Computed values

Compound, Space group, experiment, Method, Volume [Å³ per atom]
Ba₂ScCmO₆, #225, -, r²SCAN, 15.2
MgRb₆F₈, #225, -, r²SCAN, 21.8
Au3VTe4, P-43m, -, r2SCAN+rVV10, 29.4
PdRhLa₂Ge₄, #38, -, r²SCAN, 20.9
SrSc(PO4)2, C2/m, -, r²SCAN, 13.8
Sr2PdCuGa4, Amm2, -, r²SCAN, 21.3
ZrMnKSe₃, #63, -, r2SCAN+rVV10, 24.7
CrCuRbTeSeS, #11, -, r²SCAN, 24.7
Ga₂Gd, #191, volume 21.30 Å³/atom (diffraction), r²SCAN, 21.3
Zn₂SiTe₄, #121, -, r2SCAN+rVV10, 29.8
BiHfNbO6, P42nm, -, r²SCAN, 13.5
CeKP₂S₆, #14, -, r²SCAN, 24.5
Sc₂Se₃O₁₂, #14, volume 15.02 Å³/atom (diffraction), r²SCAN, 15.1
Au₉AgMg₂, #123, -, r²SCAN, 17.3
C16H28CoN2O8, P-1, -, r2SCAN+rVV10, 7.7
PdCoLiO₄, #74, -, r2SCAN+U, 10.0
Sn₅Rh₃Sr₂, #72, -, r²SCAN, 23.0
CrTl₃Li₃Br₈, #12, -, r2SCAN+U+rVV10, 28.0
PaS3, P21/m, -, r2SCAN+rVV10, 23.2
AcH2At, P-3m1, -, r2SCAN+rVV10, 23.7
PtSi, P63/mmc, PtSi (Pnma): volume 14.79 Å³/atom (diffraction), r²SCAN, 15.8
PdNiMg₂, #123, -, r²SCAN, 14.7
PbK₂As₂O₇, #155, -, r²SCAN, 17.9
Sn₄In₃Mg₂, #12, -, r²SCAN, 26.7
ZnPtPdSr₂, #44, -, r²SCAN, 23.7
C10H6Cl2N2O2, P21/c, "volume 11.74 Å³/atom (173 K, diffraction)", r2SCAN+rVV10, 11.2
Co2Ni8Pd, C2/m, -, r²SCAN, 11.0
Co₃TaSc₂, #65, -, r²SCAN, 15.1
Zr₅CaBa₄O₁₅, #121, -, r²SCAN, 14.5
Au₃Pd₆V, #11, -, r²SCAN, 15.6
Fe₉Sc₂La, #166, -, r²SCAN, 15.0
WCsAsO₆, #46, -, r²SCAN, 13.7